{"compound": "MgBeSi2As4", "space_group": "I-4", "method": "GGA-PBEsol", "cell volume per atom [A^3/atom]": 21}
{"compound": "Mg2TeSe", "space_group": "#115", "method": "GGA-PBEsol", "cell volume per atom [A^3/atom]": 30}
{"compound": "NbW2RuC4", "space_group": "#35", "method": "r2SCAN+SOC", "cell volume per atom [A^3/atom]": 10}
{"compound": "Hf2Mo3Pt", "space_group": "R-3m", "method": "r²SCAN", "cell volume per atom [A^3/atom]": 18}
{"compound": "AgAu2TeSe3I", "space_group": "#8", "system": "+1.5% strain applied along the [001] axis", "method": "r²SCAN", "cell volume per atom [A^3/atom]": 29}
{"compound": "Sr6Ag3AlSn2", "space_group": "#5", "system": "+1% strain applied along the [001] axis", "method": "r²SCAN", "cell volume per atom [A^3/atom]": 33}
{"compound": "HfTiNbPd", "space_group": "#99", "method": "SevenNet-0 (machine-learned potential)", "remark": "doubtful: it relaxed to a cell whose proportions differ from the given one's by over 8%", "cell volume per atom [A^3/atom]": 18}
{"compound": "Mg2Cd2SSe3", "space_group": "#156", "system": "+2% (11-20) biaxial strain", "method": "PET-MAD-S 1.6+D3(BJ) (machine-learned potential)", "cell volume per atom [A^3/atom]": 27}
{"compound": "chalcopyrite MgSiP2", "space_group": "#122", "method": "AM05", "cell volume per atom [A^3/atom]": 21, "expt.": "volume 20.65 Å³/atom (diffraction)"}
{"compound": "PtTa2S3Se3", "space_group": "#156", "method": "LDA", "cell volume per atom [A^3/atom]": 19}
{"compound": "MgPt", "space_group": "P4/mmm", "method": "LDA", "cell volume per atom [A^3/atom]": 15}
{"compound": "MnScAlS2Se2", "space_group": "#1", "method": "LDA", "cell volume per atom [A^3/atom]": 23}
{"compound": "KRbAl2S4", "space_group": "#6", "method": "WC", "cell volume per atom [A^3/atom]": 30}
{"compound": "Al2S3", "space_group": "Cc", "method": "PET-OMAD-S+D3(BJ) (machine-learned potential)", "cell volume per atom [A^3/atom]": 20}
{"compound": "BaZnAgGe2", "space_group": "#119", "method": "PET-OMAD-S (machine-learned potential)", "cell volume per atom [A^3/atom]": 22}
{"compound": "KRhSe2", "space_group": "R3m", "method": "GGA-PBEsol", "cell volume per atom [A^3/atom]": 22}